Calculated properties

| crystal | space group | case | method | remark | result | measured |
|---|---|---|---|---|---|---|
| trigonal Ga5AlAs3Sb3 | P3m1, No. 156 | - | DFT (LDA) | doubtful: it includes the strain energy of another functional's geometry | formation enthalpy -0.2 eV per atom | - |
| orthorhombic Si2N2O | Cmc21, No. 36 | (001) in-plane biaxial strain of -2.4% | DFT-PBEsol | - | lattice constant a 8.716 angstrom; length of lattice vector b 5.388 angstrom; lattice parameter c 4.888 angstrom; crystal density 2.899 g cm⁻³; mean distance to the closest neighbouring atom 1.663 angstrom; d_min(O–first shell) 1.625 angstrom | Si2N2O (Cmc21): a = 8.871, b = 5.491, c = 4.85 Å (diffraction, on the paper's own axes); unstrained Si2N2O (sinoite, Cmc21): density 2.84 g/cm³ (calculated density) |
| trigonal MgZn3S4 | P3m1, No. 156 | -2.4% [0001] uniaxial strain | PET-MAD-S 1.6 (machine-learned potential) | - | strain energy 3.949 meV atom⁻¹; longitudinal stress in uniaxial tension (+) or compression (−) -2.547 GPa | - |
| Li2ZrN2 | P-3m1 | +3% uniaxial strain along [11-20] | DFT-PBEsol | - | lattice constant a 3.274 angstrom; lattice parameter c 5.386 angstrom; crystal density 4.349 g cm⁻³; mean distance to the closest neighbouring atom 2.093 angstrom; d_min(Li–first shell) 2.060 angstrom; maximum distance from Li to its first-shell neighbors 2.287 angstrom | unstrained Li2ZrN2 (P-3m1): a = 3.282, c = 5.46 Å |
| tetragonal Mo2MnB2 | P4/mbm, No. 127 | - | DFT-PBEsol | not the ground state | crystal density 8.609 g cm⁻³; mean distance to the closest neighbouring atom 2.126 angstrom; lattice constant a 5.745 angstrom; lattice parameter c 3.137 angstrom; mean distance between the molybdenum site and the 6 closest atoms 2.319 angstrom | - |
| SrFe2Ta2O9 | Cmc21 | - | PBE+U | - | highest spin moment of any atom 4.200 μB | - |
| monoclinic Mo2Re2S5Se3 | Cm, No. 8 | (100) in-plane biaxial strain of +2.4% | PBE+D3(BJ) | - | N(E) within ~0.4 eV of E_F 0.496 states/eV per atom; strain energy 10.59 meV atom⁻¹; average in-plane stress (tensile positive) 3.692 GPa | - |
| cubic Al4SbAs3 | P-43m, No. 215 | - | DFT-PBEsol | - | hole effective mass (harmonic mean over directions) 0.188 m_e; shear modulus (VRH average) 35.64 GPa; modulus of elasticity (Hill average) 89.99 GPa; elastic stiffness coefficient c11 96.12 GPa; elastic stiffness coefficient c12 46.68 GPa | - |
| tetragonal CaZnO2 | P-4m2, No. 115 | - | SevenNet-l3i5 (machine-learned potential) | - | formation enthalpy -2.1 eV per atom | - |
| monoclinic Cd8SSe7 | Pm, No. 6 | applied [100]–[010] shear of +1.5% | DFT-PBE | - | m_e* 0.08 m_e | - |
| orthorhombic YScAlN3 | Imm2, No. 44 | - | DFT-PBEsol | doubtful | m_e* 0.29 m_e | - |
| monoclinic Mo3Al8 | C2/m, No. 12 | -3% strain along [010], no Poisson relaxation | DFT-PBEsol | - | N(E) within ~0.4 eV of E_F 0.215 states/eV per atom; strain energy 11.46 meV atom⁻¹; longitudinal stress in uniaxial tension (+) or compression (−) -8.467 GPa | - |